DFT results

According to r2SCAN+rVV10, CuSe in Pmmn has a mean atomic volume of 18 Å^3/atom. In experiments on CuSe (P63/mmc), the volume is 19.31 Å³/atom (diffraction).
At the r2SCAN meta-GGA level, pyrochlore Ca2Nb2O7 shows a mean atomic volume of 13 Å^3/atom. Measurements on it find a volume of 12.56 Å³/atom (diffraction).
At the r2SCAN+U level, In3Cr5O12 in I213 shows a mean atomic volume of 11 Å^3/atom.
According to r2SCAN+rVV10, BaAgTeBr in P4/nmm has a mean atomic volume of 30 Å^3/atom.
According to r2SCAN meta-GGA, Sr4Ti5P2O9 in P4/mbm has a mean atomic volume of 14 Å^3/atom.
At the HSE06 hybrid DFT level, Ca2P2O7 in C2/m shows a mean atomic volume of 13 Å^3/atom. In experiments on Ca2P2O7 (P41), the volume is 12.27 Å³/atom (diffraction).
At the r2SCAN meta-GGA level, Zr2Co3Ni in R-3m shows a mean atomic volume of 14 Å^3/atom.
According to r2SCAN meta-GGA, ZnCN2 in P3121 has a mean atomic volume of 13 Å^3/atom. When ZnCN2 (I-42d) is measured, the volume is 13.16 Å³/atom (293 K, diffraction).
According to r2SCAN+rVV10, LiLaGe2 in Pnma has a mean atomic volume of 21 Å^3/atom. Experiment gives LiLaGe2 (Pnma) a volume of 21.35 Å³/atom (200 K, diffraction).
According to r2SCAN meta-GGA, Mg3TiC in P4/mmm has a mean atomic volume of 17 Å^3/atom.
At the r2SCAN meta-GGA level, CdInBr3 in Pm-3m shows a mean atomic volume of 33 Å^3/atom.
According to r2SCAN meta-GGA, Li2Be2SiTe5 in Imm2 has a mean atomic volume of 26 Å^3/atom.
At the r2SCAN meta-GGA level, Sr2Pd2Zn in Immm shows a mean atomic volume of 24 Å^3/atom.
At the r2SCAN+rVV10 level, Tl4ZrS4 in P21/c shows a mean atomic volume of 29 Å^3/atom. When Tl4ZrS4 (P-1) is measured, the volume is 26.31 Å³/atom (296 K, diffraction).
According to r2SCAN meta-GGA, Y3Co in Pnma has a mean atomic volume of 26 Å^3/atom.
At the r2SCAN meta-GGA level, LuHSe in P-6m2 shows a mean atomic volume of 16 Å^3/atom.